First-principles data

LiS8 (space group P-1, no. 2), at 1.5 GPa by rVV10 -> average volume per atom 20.4 Å3/atom
Ca3PbS4 (space group P4/mmm, no. 123) by DD-RSH-CAM -> calculated Eg 1.91 eV
LaAuO2 (space group R-3m, no. 166), (0001) biaxial strain, ε = +1% by N12 -> average volume per atom 19.2 Å3/atom
AgZn3InS5 (space group P1, no. 1) by PET-OMat-S (machine-learned potential) -> average volume per atom 22.1 Å3/atom
In2AlP2Sb (space group P3m1, no. 156), using the In2GaP2Sb cell parameters by MS-B86bl -> calculated Eg 0.00 eV
Y4AuZn (space group P4/mmm, no. 123) by DFT (PBEsol) -> lowest zone-centre optic mode frequency (negative when imaginary) 53.56 cm⁻¹
alpha-silver gallium oxide (space group R-3m, no. 166), uniaxial [11-20] strain of +2% by DFT (r2SCAN) -> average volume per atom 12.1 Å3/atom; vs measured: unstrained AgGaO2 (Pna21): volume 13.59 Å³/atom (293 K, diffraction)
Ba2Ag2S2Se (space group C2/m, no. 12) by BLYP (remark: doubtful: it includes the strain energy of another functional's geometry) -> E_f -1.28 eV/atom
HfNiP (space group P-6m2, no. 187) by DFT (r2SCAN) (remark: without LO-TO splitting) -> highest phonon wavenumber at q = 0 (without LO–TO splitting) 445 cm⁻¹
Cu3Sn (space group P63/mmc, no. 194), (0001) biaxial strain, ε = +2% by WC -> average DOS within approximately ±0.2 eV of the Fermi level 0.287 states/eV per atom
ordered Mg0.5Zn0.5Te (space group Pmc21, no. 26) by DFT (r2SCAN) -> average volume per atom 31.2 Å3/atom
B1 yttrium nitride, +3% [001] uniaxial strain, lateral dimensions fixed by hybrid DFT (HSE06) -> calculated Eg 1.08 eV; vs measured: unstrained YN (Fm-3m): band gap 1.5 eV
ordered Cs0.5Rb0.5Au (space group P4/mmm, no. 123) by PET-OMAD-S (machine-learned potential) (remark: without LO-TO splitting) -> highest phonon wavenumber at q = 0 (without LO–TO splitting) 87 cm⁻¹
Nb2SnSe6 (space group P-3m1, no. 164) by PBEsol+DMFT -> largest long-lived d-shell local moment in the paramagnetic state 0.228 μ_B, maximum instantaneous local moment of a d shell 1.715 μ_B, mass enhancement factor 1.168
PdCd2Ga (space group Fmmm, no. 69), using the PdAu2Ga cell parameters by HISS -> average DOS within approximately ±0.4 eV of the Fermi level 0.250 states/eV per atom
YWN3 (space group Pm, no. 6), (001) biaxial strain, ε = +1.2% by DFT (r2SCAN) -> longest center-to-vertex distance in the Y coordination polyhedron 2.375 Å, strain component in the direction normal to (001) -0.932 %